At the PET-MAD-S 1.6 (machine-learned potential) level, W2MoSi6 (C222) (remark: without LO-TO splitting) shows a top optical phonon of 424 cm⁻¹.
At the DFT-r2SCAN level, a neutral O interstitial defect in TaMo3S8 (Pmm2) (24-atom simulation cell, with respect to the elemental phases) (remark: doubtful: it includes the strain energy of another functional's geometry) shows a defect formation energy of 0.39 eV.
According to DFT-HSE06, Li5Cl3Br2 (R-3m) has a calculated smallest direct gap of 6.741 eV.
According to HSE06@PBE, Li2TaNbO6 (010) (Amm2) (9.8 Å thick layer) has a calculated smallest direct gap of 5.103 eV.
According to DFT-PBE, HfCo2Si (110) (P4/mmm) (5.9 Å thick layer) has a work function of 4.05 eV.
At the DFT-PBE level, orthorhombic TiNiSi (100) (Pnma) (9.2 Å thick layer) shows a calculated band gap of 0.00 eV.
At the DFT-PBEsol level, the neutral Cu vacancy in SrLuCuS3 (Cmcm) (36-atom supercell) shows a mean outward shift of the defect site's first shell of neighbours of 0.067 Å and a largest shift of a host atom of 0.072 Å.
At the DFT-PBEsol level, the (110) surface of CsCl-type CsBr (Pm-3m) (15.0 Å film) shows a surface energy of 0.15 J/m².
According to SCAN, rock-salt SnTe (001) (19.2 Å thick layer) (remark: doubtful: it includes the strain energy of another functional's geometry) has a surface energy of 0.17 J/m².
According to PET-MAD-S 1.6 (machine-learned potential), HfTiN2 (P4/mmm) has an energy of formation of -1.93 eV per atom.
At the DFT-PBE level, Ti2CN (10-10) (R-3m) (3.5 Å thick layer) shows a work function of 3.26 eV.
At the HSE06@PBE level, Ga5BAs6 (Pmm2) shows a calculated widest gap near the Fermi level of 1.284 eV and a calculated gap between filled and empty levels of 1.284 eV.
At the rev-vdW-DF2 level, MoSeTe (P-3m1) shows a calculated band gap of 0.43 eV.
According to DFT-PBE, N substituting for O in Hf2CO (R-3m) (14.3% N) has a density of states within about 0.4 eV of the Fermi level of 0.271 states/eV per atom.
According to PBE+D3(BJ), a 2D sheet of WTe2 (Pmn2_1) (layer count 1) has an energy of formation of 0.04 eV per atom.
According to PET-OMat-S (machine-learned potential), Al5GaN6 (10-10) (P31m) (4.7 Å thick layer) has a surface energy of 2.30 J/m².
At the DFT-r2SCAN level, Hf4C3N (Pm-3m) shows a bulk modulus of 257 GPa.
At the DFT-r2SCAN level, CuScAsCl (R3m) shows a density of states within about 0.2 eV of the Fermi level of 0.848 states/eV per atom and a mean Fermi velocity of 2.649 10⁵ m/s.
According to DFT-PBE, the (11-20) surface of CsSbF6 (R-3) (11.3 Å film) has an ionization potential of 9.42 eV.
At the DFT-PBEsol level, TaNb5P6 (Imm2) shows a density of states within about 0.4 eV of the Fermi level of 0.255 states/eV per atom.
According to DFT-PBEsol, the (100) surface of KCdSb (P4/nmm) (9.6 Å film) has an electron affinity of 2.79 eV.
According to DFT-PBEsol, GeSiO4 (010) (Cmmm) (12.3 Å thick layer) has a surface energy of 1.12 J/m².
At the PET-OMat-S (machine-learned potential) level, ThSi2-type BaGe2 (110) (5.0 Å thick layer) shows a surface energy of 0.41 J/m².
At the DFT-PBE level, FeB-type HfSi (Pnma) shows a volume of 17.2 Å³ per atom. When it is measured, the volume is 16.97 Å³/atom (diffraction).